DFT results

compound	symmetry	case	theory	remark	result	expt.
IrSbTe	P213	-	r²SCAN	-	incompressibility 134 GPa	-
Ba<sub>3</sub>Y intermetallic	No. 123	-	HSE	-	computed E<sub>gap</sub> 0.00 eV	-
ordered Mg<sub>0.5</sub>Zn<sub>0.5</sub>S	No. 156	+1% uniaxial strain along [1-100]	r²SCAN	without LO-TO splitting	top zone-centre optical mode 366 cm^-1	-
ordered Mg<sub>0.75</sub>Zn<sub>0.25</sub>Te	No. 215	-	HSE	-	computed minimum direct energy gap 2.773 eV	-
calcium yttrium nickel arsenide (CaYNi<sub>2</sub>As<sub>2</sub>)	No. 164	-	GGA-PBEsol	-	elastic modulus C<sub>33</sub> 116.0 GPa; elastic modulus C<sub>44</sub> 45.22 GPa; ħω_p (directional average) 3.504 eV; basal-plane Drude plasma energy ħω_p 4.274 eV; c-axis unscreened plasma energy 0.560 eV; direction-averaged ρλ 23.46 10⁻¹⁶ Ω m²	-
PbSi<sub>3</sub>CGe<sub>3</sub>	No. 25	+3.6% biaxial strain in the (100) plane, other dimensions held	r²SCAN	-	average nearest-neighbour interatomic distance 2.230 Å; distance from carbon to the closest atom in its first coordination shell 1.930 Å; distance from carbon to the furthest atom in its first coordination sphere 1.930 Å	-
SrRhZn	Imma	-	r²SCAN	-	ΔE<sub>f</sub> -0.35 eV per atom	-
tungsten niobium aluminum carbide (WNb<sub>2</sub>AlC<sub>2</sub>)	No. 156	-	GGA-PBEsol	-	incompressibility 229 GPa	-
SrGdZn<sub>2</sub>Ga<sub>2</sub> intermetallic	No. 164	-	PET-OMat-S (machine-learned potential)	-	arithmetic mean of the Voigt and Reuss shear moduli 31.66 GPa; E<sub>Hill</sub> 77.53 GPa; elastic modulus C<sub>11</sub> 115.8 GPa; elastic modulus C<sub>12</sub> 21.47 GPa; elastic modulus C<sub>13</sub> 25.49 GPa; elastic modulus C<sub>33</sub> 61.44 GPa	-
GeSn<sub>2</sub>Se<sub>6</sub>	No. 12	-	HSE12	-	computed minimum direct energy gap 1.214 eV	-
TiAuAl intermetallic	No. 187	-	GAM	without LO-TO splitting	top zone-centre optical mode 342 cm^-1	-
scheelite-type BaMoO4	I41/a	-	vdW-DF	-	computed E<sub>gap</sub> 3.77 eV	optical gap 4.43 eV (at an unstated temperature, by optical absorption, on a single crystal)